We ran hybrid DFT (HSE06) on Ta7O16(BO3) (Pm) and found that its average volume per atom is 13.5 A^3/atom.

We ran r²SCAN+rVV10 on CsAg3Hg2SnAs4Te2Se10 (C2) and found that its average volume per atom is 29.1 A^3/atom.

We ran r²SCAN+rVV10 on Mg2Zn3(Br3)2(OH)8 (P-1) and found that its average volume per atom is 14.5 A^3/atom.

When Ba2SiO3(TeO3) (P212121) is calculated with hybrid DFT (HSE06), the average volume per atom is 17.6 A^3/atom.

When LiCa3Mg5P5S (P3m1) is calculated with hybrid DFT (HSE06), the average volume per atom is 21.1 A^3/atom.

When Zr3B4Se (P-6m2) is calculated with DFT (r2SCAN), the average volume per atom is 12.5 A^3/atom.

When Li3Al4AsS6 (R3) is calculated with DFT (r2SCAN), the average volume per atom is 20.2 A^3/atom.

We ran DFT (r2SCAN) on NaCaPbInSe4 (Imma) and found that its average volume per atom is 25.7 A^3/atom.

We ran DFT (r2SCAN) on Lu3SnSe2 (Immm) and found that its average volume per atom is 24.6 A^3/atom.

When TiTa2S6 (P-31m) is calculated with r²SCAN+rVV10, the average volume per atom is 19.4 A^3/atom.

When ThZrSe6 (Pm) is calculated with r²SCAN+rVV10, the average volume per atom is 26.6 A^3/atom.

We ran DFT (r2SCAN) on ScZrMoTc3 (R3m) and found that its average volume per atom is 17.2 A^3/atom.

When ordered Cd0.5Zn0.5Sb1.5As0.5 (P41) is calculated with DFT (r2SCAN), the average volume per atom is 31.4 A^3/atom.

We ran DFT (r2SCAN) on Sc2IrO6 (P42/mnm) and found that its average volume per atom is 11.7 A^3/atom.

When T1-Mo5Si3 is calculated with DFT (PBEsol), the average volume per atom is 14.2 A^3/atom. Experiment gives it a volume of 14.17 Å³/atom (diffraction).

When Ag3PS4 (I-42m) is calculated with r²SCAN+rVV10, the average volume per atom is 21.3 A^3/atom. In experiments on Ag3PS4 (Pmn21), the volume is 21.32 Å³/atom (diffraction).

When ScTiH4 (P4/mmm) is calculated with DFT (r2SCAN), the average volume per atom is 8.1 A^3/atom.

We ran DFT (PBEsol) on B33 ZrNi and found that its average volume per atom is 16.1 A^3/atom. Measurements on it find a volume of 16.65 Å³/atom (diffraction).

When anatase HfO2 (I41/amd) is calculated with PBE0, the average volume per atom is 14.1 A^3/atom. In experiments on HfO2 (P21/c), the volume is 11.53 Å³/atom (diffraction).

When LiSrBeSi (Cmcm) is calculated with r²SCAN+rVV10, the average volume per atom is 20.9 A^3/atom.

We ran r²SCANh on Pb2TeF2 (I4/mmm) and found that its average volume per atom is 22.6 A^3/atom.

We ran DFT (r2SCAN) on RuAsP (Pmn21) and found that its average volume per atom is 15.7 A^3/atom.

We ran DFT (r2SCAN) on Ge3Si3As (Pnma) and found that its average volume per atom is 21.9 A^3/atom.

We ran DFT (r2SCAN) on Na3Mg3Sc3TeSe8 (Cm) and found that its average volume per atom is 24.7 A^3/atom.

When Ba2InTaS6 (P21/c) is calculated with DFT (r2SCAN), the average volume per atom is 24.5 A^3/atom.

When PtSi2 (Cmce) (no spin) is calculated with DFT (r2SCAN), the average volume per atom is 15.5 A^3/atom.

When CaZn2OS2 (P3m1) is calculated with DFT (r2SCAN), the average volume per atom is 18.1 A^3/atom.

We ran DFT (r2SCAN) on YGaN2 (I-42d) and found that its average volume per atom is 13.3 A^3/atom.

We ran DFT (r2SCAN) on Ti2N2F (I4/mmm) and found that its average volume per atom is 10.5 A^3/atom.

When BaSrCrWO6 (F-43m) is calculated with DFT (r2SCAN), the average volume per atom is 12.4 A^3/atom.

When LiZnSCl (R3m) is calculated with DFT (r2SCAN), the average volume per atom is 20.2 A^3/atom.

When LaEuSbTe (P4/mmm) is calculated with r²SCANh, the average volume per atom is 35.5 A^3/atom.